tetragonal CdHgTe2 in P-4m2, under uniaxial strain of +2% in the [100] direction, other dimensions fixed | PET-MAD-S 1.6 (machine-learned potential) (remark: without LO-TO splitting) | highest Γ-point phonon frequency: 137 cm⁻¹
TiMoCo2 in Fm-3m | GGA-PBE (remark: without LO-TO splitting) | highest Γ-point phonon frequency: 239 cm⁻¹
SnPtS3Se in P3m1, -2.4% biaxial strain in the (0001) plane | PBE+D3(BJ) (remark: without LO-TO splitting) | highest Γ-point phonon frequency: 345 cm⁻¹
hexagonal-diamond Ge in P63/mmc, +1% uniaxial strain along [11-20] | GFN1-xTB (tight binding) (remark: without LO-TO splitting) | highest Γ-point phonon frequency: 230 cm⁻¹ [measured: unstrained Ge (4-layer polytype, P63/mmc): highest zone-centre phonon 299 cm⁻¹ (powder, Raman)]
CsCl-type CoSi in Pm-3m, +3.6% biaxial strain in the (111) plane | GGA-PBE (remark: without LO-TO splitting) | highest Γ-point phonon frequency: 335 cm⁻¹ [measured: unstrained CoSi (B20 cubic, P213): highest zone-centre phonon 423.4 cm⁻¹ (single crystal, 40 K, inelastic neutron scattering)]
rhombohedral STeZn2 in R3m, +0.8% biaxial strain parallel to (0001) | PET-OMAD-S (machine-learned potential) (remark: without LO-TO splitting) | highest Γ-point phonon frequency: 294 cm⁻¹
rock-salt PbSe in Fm-3m, -0.8% biaxial strain in the (001) plane | PW91 (remark: without LO-TO splitting) | highest Γ-point phonon frequency: 54 cm⁻¹ [measured: unstrained PbSe (rock-salt, Fm-3m): zone-centre TO phonon 5.5 meV]
antifluorite sodium monosulfide in Fm-3m, -0.8% biaxial strain parallel to (001) | GGA-PBE (remark: without LO-TO splitting) | highest Γ-point phonon frequency: 204 cm⁻¹
Cu2O in Pn-3m, +2.4% biaxial strain in the (111) plane | PET-OMAD-S (machine-learned potential) (remark: without LO-TO splitting) | highest Γ-point phonon frequency: 658 cm⁻¹ [measured: unstrained Cu2O (cuprite, Pn-3m): highest zone-centre phonon 605 cm⁻¹ (single crystal, infrared reflectance with Kramers-Kronig transformation)]
rhombohedral CdHgSTe in R3m | GGA-PBEsol (remark: without LO-TO splitting) | highest Γ-point phonon frequency: 257 cm⁻¹
KLiS2 in P3m1 | PET-OMat-S (machine-learned potential) (remark: without LO-TO splitting) | highest Γ-point phonon frequency: 455 cm⁻¹
rhombohedral Al2NP in R3m, +2.4% biaxial strain parallel to (0001) | PET-OMat-S+D3(BJ) (machine-learned potential) (remark: without LO-TO splitting) | highest Γ-point phonon frequency: 645 cm⁻¹
orthorhombic Al3BSb4 in Amm2 | PET-MAD-S 1.6 (machine-learned potential) (remark: without LO-TO splitting) | highest Γ-point phonon frequency: 467 cm⁻¹
cubic Be4SSe3 in P-43m, -1% biaxial strain parallel to (111) | PET-OMat-S (machine-learned potential) (remark: without LO-TO splitting) | highest Γ-point phonon frequency: 621 cm⁻¹
trigonal Ge4LiNaO6 in P-3m1 | SevenNet-0 (machine-learned potential) (remark: without LO-TO splitting) | highest Γ-point phonon frequency: 570 cm⁻¹
3C-SiC in F-43m, -1.5% uniaxial strain along [001], other dimensions held | vdW-DF-cx (remark: without LO-TO splitting) | highest Γ-point phonon frequency: 815 cm⁻¹ [measured: unstrained SiC (3C (zinc blende), F-43m): highest zone-centre phonon 797.5 cm⁻¹ (292 K, FTIR reflectance)]
trigonal tellurium in P3121, +4.5% shear, axes [1-100] and [0001] | PBE+D3 (remark: without LO-TO splitting) | highest Γ-point phonon frequency: 132 cm⁻¹ [measured: unstrained Te (P3221): highest zone-centre phonon 141 cm⁻¹ (Raman at room temperature)]
TiAl2 in Cmmm, +1.5% uniaxial strain along [001] | MEAM (force field) (remark: without LO-TO splitting) | highest Γ-point phonon frequency: 370 cm⁻¹
W2MoO9 in Cmmm | PET-OMAD-S (machine-learned potential) (remark: without LO-TO splitting) | highest Γ-point phonon frequency: 947 cm⁻¹
orthorhombic O6TeW in Pmm2 | PET-MAD-S 1.6 (machine-learned potential) (remark: without LO-TO splitting) | highest Γ-point phonon frequency: 955 cm⁻¹
TiNb2MoN4 in P2/m | PET-OMat-S (machine-learned potential) (remark: without LO-TO splitting) | highest Γ-point phonon frequency: 593 cm⁻¹
trigonal Si3Sn in P3m1 | DFT-LDA (remark: without LO-TO splitting) | highest Γ-point phonon frequency: 484 cm⁻¹
orthorhombic indium monobromide in Cmcm | rev-vdW-DF2 (remark: without LO-TO splitting) | highest Γ-point phonon frequency: 95 cm⁻¹
tetragonal B2CoRu in I-4m2 | PET-OMat-S (machine-learned potential) (remark: without LO-TO splitting) | highest Γ-point phonon frequency: 701 cm⁻¹